GGA-PBE run on BaCu2SnSe4 (Ama2), -1.6% biaxial strain in the (100) plane finished: longest Se–neighbour distance in the first coordination sphere = 2.611 Å
r²SCAN run on tetragonal PbS2 (I4/mcm), under biaxial strain of +1% in the (100) plane, other dimensions fixed finished: E_strained − E_unstrained = 1.614 meV/atom, mean in-plane stress σ∥ (positive = tensile) = 1.154 GPa
r²SCAN run on hexagonal MoVTe4 (P-6m2) finished: maximum local spin moment = 1.213 μ_B
GGA-PBEsol run on hexagonal Be3Sn (P-6m2) finished: theoretical electronic band gap = 0.00 eV
GGA-PBEsol run on monoclinic SrNb2C2 (P2/m), -3% equibiaxial strain in (001) finished: DOS near EF (about ±0.2 eV) = 0.667 states/eV per atom, E_strained − E_unstrained = 16.88 meV/atom, mean in-plane stress σ∥ (positive = tensile) = -5.225 GPa
SevenNet-0 (machine-learned potential) run on Ag finished: volume per atom = 18.1 Å^3/atom [lab value: volume 16.87 Å³/atom (diffraction)]
Stillinger-Weber (force field) run on tetragonal HgCdTe2 (P-4m2) finished: volume per atom = 33.8 Å^3/atom
GGA-PBE run on monoclinic HfTiO4 (Pc), -1% equibiaxial strain in (001) (remark: doubtful) finished: harmonic average of the effective mass of holes over crystal directions = 2.980 mₑ
LDA+U run on tetragonal CuZrWO6 (P42nm) finished: harmonic average of the effective mass of holes over crystal directions = 2.078 mₑ, maximum local spin moment = 0.747 μ_B
GFN1-xTB (tight binding) run on hexagonal WS2 (P63/mmc), +2% equibiaxial strain in (0001) finished: E_strained − E_unstrained = 9.752 meV/atom, mean in-plane stress σ∥ (positive = tensile) = 4.450 GPa
revPBE run on calcite-type VBO3 (R-3c), -0.5% equibiaxial strain in (0001) finished: DOS near EF (about ±0.2 eV) = 0.410 states/eV per atom, electron spin polarization in an energy window around EF = 100 %, maximum local spin moment = 1.870 μ_B
MACE-MPA-0 (machine-learned potential) run on MgHg2ZnTe4 (Pmm2) (remark: without LO-TO splitting) finished: highest optical phonon frequency at Γ = 243 cm^-1